First-principles data

When Rb$_{2}$GeBr$_{6}$ [#225] is calculated with DFT-HSE06, the calculated band gap is 1.6 eV.

When K$_{35}$F$_{39}$ [#10] (no spin) is calculated with r2SCAN+rVV10, the formation energy is -2.8 eV/atom.

When NbSiCl$_{8}$ [#12] (gap: HSE06, wavelength: 589, thickness: 500) is calculated with r2SCAN+rVV10, the calculated Kane energy of the transition across the least direct gap is 0.00 eV.

We ran r2SCAN+rVV10 on WTaS$_{4}$ [#51] and found that its formation energy is -1.0 eV/atom.

We ran HSE06+D3 on WAu$_{2}$Se$_{4}$ [#121] and found that its volume is 24 Å³/atom.

We ran r2SCAN+U on Mn$_{2}$NiSbO$_{6}$ [#1] and found that its volume is 11 Å³/atom.

When RbXeF$_{7}$ [#8] is calculated with DFT-r2SCAN, the net magnetic moment is 0.0 μB/atom.

We ran r2SCAN+U on Th$_{2}$Cr$_{3}$O$_{13}$ [#155] and found that its volume is 20 Å³/atom.

When NaRhSi [Pnma] is calculated with DFT-r2SCAN, the net magnetic moment is 0.0 μB/atom.

We ran DFT-r2SCAN on Gd2SiO4Te [Pbcm] and found that its density is 7.29 g/cm³, its energy above competing phases is 0 meV/atom and its cohesive energy is 6.42 eV/atom.

When Ti$_{2}$PbCaO$_{6}$ [#99] is calculated with DFT-r2SCAN, the shear modulus is 46 GPa and the Young's modulus is 117 GPa.

We ran r2SCAN+rVV10 on PdMgBiRbO$_{6}$ [#149] and found that its formation energy is -1.4 eV/atom.

We ran DFT-r2SCAN on Pb6Cu2Sn2Se9 [R-3m] and found that its density is 7.56 g/cm³, its energy above competing phases is 46 meV/atom and its cohesive energy is 3.35 eV/atom.

We ran DFT-r2SCAN on AgLiNa$_{2}$F$_{6}$ [#225] and found that its density is 3.61 g/cm³, its energy above competing phases is 122 meV/atom and its cohesive energy is 3.42 eV/atom.

When MoMnTbO$_{6}$ [#12] is calculated with r2SCAN+U (remark: 4f moments left out), the largest atomic moment is 2.98 μB, the magnetisation is 0.00 T, the size of the spin polarisation at Fermi level is 0.0 % and the lead of parallel spins over the best other order is -16 meV per magnetic atom.

When TiTlF$_{5}$ [#74] is calculated with DFT-r2SCAN, the volume is 16 Å³/atom.

When K3BiO4 [P-1] is calculated with DFT-PBE, the net magnetic moment is 0.0 μB/atom.

We ran r2SCAN+rVV10 on Cu$_{3}$O$_{4}$ [#14] and found that its volume is 10 Å³/atom.

We ran r2SCAN+rVV10 on Lu$_{2}$NaRbO$_{4}$ [#166] and found that its density is 7.47 g/cm³, its energy above competing phases is 6 meV/atom and its cohesive energy is 5.85 eV/atom.

We ran DFT-r2SCAN on Ag$_{2}$P$_{2}$O$_{7}$ [#12] and found that its density is 4.65 g/cm³, its energy above competing phases is 9 meV/atom and its cohesive energy is 4.51 eV/atom.

We ran r2SCAN+rVV10 on ScCrN2 [C2/c] and found that its net magnetic moment is 0.0 μB/atom.

We ran r2SCAN+rVV10 on orthorhombic palladium diselenide [#61] and found that its exfoliation energy is 26.4 meV/Å².

We ran DFT-r2SCAN on Li3CuFe4O12 [Immm] and found that its volume is 9 Å³/atom.

We ran r2SCAN+rVV10 on RhSCl [#186] and found that its formation energy is -0.8 eV/atom.

We ran DFT-PBE on TiBaLi$_{2}$S$_{4}$ [#121] and found that its net magnetic moment is 0.0 μB/atom.

We ran DFT-r2SCAN on InNaF$_{4}$ [#1] and found that its net magnetic moment is 0.0 μB/atom.

When Al$_{5}$CrO$_{12}$H$_{6}$ [#6] is calculated with r2SCAN+U, the shear modulus is 143 GPa and the Young's modulus is 336 GPa.

When U$_{3}$Cs$_{2}$Si$_{2}$O$_{13}$ [#166] is calculated with r2SCAN+U, the volume is 17 Å³/atom.

When IrHoSi [#62] is calculated with DFT-PBE, the density is 11.94 g/cm³, the energy above competing phases is -40 meV/atom and the states at Fermi level is 0.37 per eV per atom.

When alpha-MgH2 [P42/mnm] is calculated with DFT-PBE, the volume is 10 Å³/atom. Experiment gives it a volume of 10.27 Å³/atom (diffraction).

When GaFe$_{7}$ [#225] is calculated with DFT-r2SCAN, the net magnetic moment is 2.4 μB/atom.

We ran DFT-r2SCAN on CdBaO$_{2}$ [#62] and found that its formation energy is -2.1 eV/atom.